Q: What does r2SCAN0 give for MgGeN2 (R-3m) (+3% biaxial strain in the (10-10) plane)?
A: The computed smallest direct gap is 4.981 eV.
When MgGeN2 (Pna21) is measured, the band gap is 4.28 eV (film, optical transmittance).

Task: estimate the HSE06 result for ordered PbSnSeTe0.5S0.5 (No. 8).
Answer: computed smallest direct gap 0.580 eV

Task: estimate the DD-r2SCANH result for MgCN2 (No. 122).
Answer: computed smallest direct gap 7.516 eV

Task: estimate the r2SCAN result for wurtz-stannite MgCu2SiSe4 (shear strain of +4.5% between the [010] and [100] directions).
Answer: computed smallest direct gap 1.319 eV

Task: estimate the B3LYP result for ordered LiIn0.5Ga0.5Se2 (No. 82) (at a pressure of 3 GPa).
Answer: computed smallest direct gap 3.194 eV

Task: estimate the WC result for ZnO (uniaxial strain ∥ [1-100]: -1%).
Answer: computed smallest direct gap 0.678 eV
In experiments on unstrained ZnO (P63mc), the band gap is 3.2 eV (bulk).

Q: What does WC give for MgMoN2 (No. 194) ((10-10) plane strained biaxially by +4.5%)?
A: The computed smallest direct gap is 1.473 eV.

Q: What does PBEsol give for 10H-SiC (P3m1) (at 16 GPa)?
A: The computed smallest direct gap is 3.017 eV.
Experimentally, SiC (3C, F-43m) at ambient pressure has a smallest direct gap of 6.0 eV (298 K).

Task: estimate the HSE06 result for KAgC2 (No. 123) ((110) plane strained biaxially by -1.5%).
Answer: computed smallest direct gap 3.557 eV, energy relative to the unstrained cell 5.682 meV/atom and mean in-plane stress, positive in tension -2.557 GPa

Q: What does GLLB-SC give for CuAu-ordered In0.5Ga0.5P (No. 115) (ε = +1% along [001], all other strain components zero)?
A: The computed smallest direct gap is 1.684 eV.
Measurements on unstrained In0.5Ga0.5P (alloy, F-43m) find a band gap of 1.9 eV (298 K, direct, random alloy (disordered Ga/In)).

Task: estimate the HISS result for Cd3Hg2Zn2Se7 (R3m).
Answer: computed smallest direct gap 1.176 eV

Task: estimate the HSE06 result for RbNaZnS2 (No. 15) (shear strain of +3.6% between the [010] and [100] directions).
Answer: computed smallest direct gap 3.419 eV

Q: What does r2SCAN give for Ag2GeS3 (No. 9) ((010) plane strained biaxially by -1%)?
A: The computed smallest direct gap is 0.943 eV.
When unstrained Ag2GeS3 (Cmc21) is measured, the smallest direct gap is 2.13 eV (powder, UV-vis diffuse reflectance).

Q: What does PBEsol+U give for ordered Mg0.875Hg0.125O (No. 65)?
A: The computed smallest direct gap is 1.975 eV.

Task: estimate the HSE06 result for BeO (No. 176) (at a pressure of 3 GPa).
Answer: computed smallest direct gap 8.422 eV
In experiments on BeO (P63mc) at ambient pressure, the band gap is 10.6 eV.

Task: estimate the LDA result for ordered Ga0.5Al0.5BN2 (No. 38) ((001) plane strained biaxially by -0.75%).
Answer: computed smallest direct gap 3.221 eV

Task: estimate the HISS result for SrGa2Se2Te2 (No. 66).
Answer: computed smallest direct gap 2.233 eV, hole mass (harmonic mean over directions) 0.579 m_e, shear modulus (Hill average) 16.73 GPa, Young's modulus (Hill average) 42.21 GPa, Poisson's ratio (Hill average) 0.262 and longitudinal speed of sound in a polycrystal 3.223 km/s

Q: What does HSE06 give for Al2BAs3 (P3m1) (+1% uniaxial strain along [0001])?
A: The computed smallest direct gap is 1.223 eV.

Task: estimate the BLYP result for akimotoite (MgSiO3) (No. 148).
Answer: computed smallest direct gap 6.563 eV
In experiments on MgSiO3 (enstatite, Pbca), the band gap is 8.8 eV (300 K, normal-incidence specular reflectance).

Q: What does HSE06 give for SnZnSeTe (Pm)?
A: The computed smallest direct gap is 0.473 eV.

Q: What does HSE06 give for ordered CdS0.25Se0.5Te0.25 (No. 160)?
A: The computed smallest direct gap is 0.825 eV.

Q: What does HSE06 give for Ruddlesden-Popper Ba2SnO4 (No. 139) (ε = +4.5% along [100], all other strain components zero)?
A: The computed smallest direct gap is 4.367 eV.

Q: What does HSE06 give for AgAlS2 (No. 166)?
A: The computed smallest direct gap is 3.179 eV.
Experiment gives AgAlS2 (I-42d) a band gap of 3.13 eV (single crystal, room-temperature gap).

Q: What does rVV10 give for Sr2H4SeS3 (No. 8)?
A: The computed smallest direct gap is 3.040 eV.

Q: What does r2SCAN+D3(BJ)-ATM give for elpasolite K2LiAlH6 ((001) plane strained biaxially by +1.6%, remaining dimensions unchanged)?
A: The computed smallest direct gap is 3.497 eV.

Task: estimate the LDA result for lonsdaleite (C) (P63/mmc) (started as lonsdaleite).
Answer: computed smallest direct gap 4.972 eV
Experiment gives C (diamond, Fd-3m) a smallest direct gap of 7.02 eV (single crystal, 295 K, reflectance).

Task: estimate the PBEsol result for La3O4Br (No. 123).
Answer: computed smallest direct gap 3.045 eV

Task: estimate the vdW-DF-cx result for Cs2LiAlCl6 (No. 225) ((111) plane strained biaxially by +1.5%).
Answer: computed smallest direct gap 3.801 eV

Q: What does optB88-vdW give for Au2GeO3 (Cc)?
A: The computed smallest direct gap is 0.450 eV.

Q: What does HSE06 give for ordered NaTa0.75Nb0.25O3 (No. 229)?
A: The computed smallest direct gap is 3.529 eV.

Task: estimate the LDA result for CsLuScF7 (No. 38).
Answer: computed smallest direct gap 5.388 eV

Q: What does HSE03 give for Pb3SnS4 (No. 12)?
A: The computed smallest direct gap is 0.399 eV.